First-principles data

Formula, Space group, System, Theory, Cell volume per atom [Å3/atom], measured
RbIF2, "P6_3/mmc, #194", -, PBEsol+D3(BJ), 27.5, -
bismuth oxysulphide, "Pnnm, #58", -, PET-MAD-S 1.6 (machine-learned potential), 17.9, -
NbMo2Pt, "P4/mmm, #123", -, LAK, 16.6, -
La2RuAgC, "P4/mmm, #123", -, vdW-DF2, 24.2, -
Cd5ZnSe3STe2, Cm, -, CAM-B3LYP, 29.5, -
LaYCN2O2, "P3m1, #156", at 5 GPa, SevenNet-l3i5 (machine-learned potential), 14.9, -
TaRh2Al, "P4/mmm, #123", -, GGA-PBEsol, 14.3, -
Ba2AgCuBi2, P-6m2, -, PBEsol+D3(BJ), 29.1, -
Na2GeN2, I4/mmm, -1.5% biaxial strain in the (100) plane, GGA-PBEsol, 15.8, -
LaYAgCu, "P4mm, #99", -, PET-MAD-S 1.6 (machine-learned potential), 23.7, -
4H-zinc monosulfide, -, -, LDA, 18.7, "volume 19.81 Å³/atom (4-layer polytype, diffraction)"
ZrTi3N2, Imma, at 8 GPa, HSE06, 12.6, -
MgMoN2, "P6_3/mmc, #194", -, LDA, 9.4, "volume 9.68 Å³/atom (298 K, diffraction)"
YLuZnIn, I-4m2, -, BEEF-vdW, 24.4, -
Ti2W, "I4/mmm, #139", biaxially strained by -1.5% in the (001) plane, SevenNet-0 (machine-learned potential), 16.0, -
Mg2Rh, "C2/c, #15", -, r²SCAN, 16.4, -
MgCdGe2As4, I-4, -, GGA-PBEsol, 24.8, -
half-Heusler YPdSb, "F-43m, #216", -, MS1, 23.4, -
ordered InAs0.8Sb0.2, "R3m, #160", -, GGA-PBEsol, 29.4, -
ordered In0.25Ga0.5Al0.25Sb, "R3m, #160", -, GGA-PBEsol, 30.2, -
silver selenogallate, "P4_2/m, #84", -, GGA-PBEsol, 29.6, AgGaSe2 (I-42d): volume 24.42 Å³/atom (diffraction)
VW2MoSi8, Cmmm, -, HSE06, 13.1, -
D019 Fe3Sn, "P6_3/mmc, #194", biaxially strained by -2.4% in the (0001) plane, GGA-PBEsol, 12.8, unstrained Fe3Sn (P63/mmc): volume 13.98 Å³/atom (diffraction)
InBiS2, C2/m, -, GGA-PBEsol, 25.4, -